Computed values

C-type Dy$_2$O$_3$; revPBE+D3; energy of formation -3.57 eV/atom; vs expt.: formation enthalpy = -1864 kJ/mol, or -3.863 eV/atom (powder, 298.15 K, assessed combustion and solution calorimetry)
rocksalt SSr in Fm$\bar{3}$m, based on the r²SCAN-rVV10 crystal structure; G0W0@HSE06; calculated least direct gap 5.11 eV; vs expt.: smallest direct gap = 4.83 eV (NaCl type, single crystal, 2 K, direct gap at X point)
Heusler Co$_2$FeSi; B3LYP; volume 11.4 Å³/atom
chalcopyrite CuGaS$_2$; B3LYP (remark: of the electrons alone, at long wavelengths); refractive index 2.54; birefringence 0.000137; vs expt.: refractive index = 2.67 (chalcopyrite), size of the birefringence = 0.0057 (ne < no)
GdS$_3$Sc in Pnma; vdW-DF2; spin moment of Gd 6.88 μB
Heusler Co2TiAl in Fm-3m; B3LYP; lattice constant a 5.903 Å; vs expt.: a = 5.847 Å
DyO$_4$V in I4$_1$/amd, structure relaxed at the r²SCAN level; DD-RSH-CAM (remark: 4f levels left out); calculated band gap 6.09 eV; vs expt.: band gap = 3.72 eV (powder, diffuse reflectance)
Magnéli phase O$_9$V$_5$; PBE0; net moment 0.50 μB/atom
NaI in Fm-3m; revPBE+D3; static permittivity 6.4; vs expt.: static permittivity = 7.28 (NaCl type)
cubic Laves phase Co$_2$Zr; optB88-vdW; energy of formation -0.35 eV/atom; vs expt.: formation enthalpy = -107 kJ/mol (298 K, direct synthesis calorimetry)
MoSi2-type Al$_2$Os; rev-vdW-DF2; volume 13.9 Å³/atom
LuRh$_2$ Laves phase; revPBE+D3; volume 16.7 Å³/atom; vs expt.: volume = 17.04 Å³/atom (diffraction)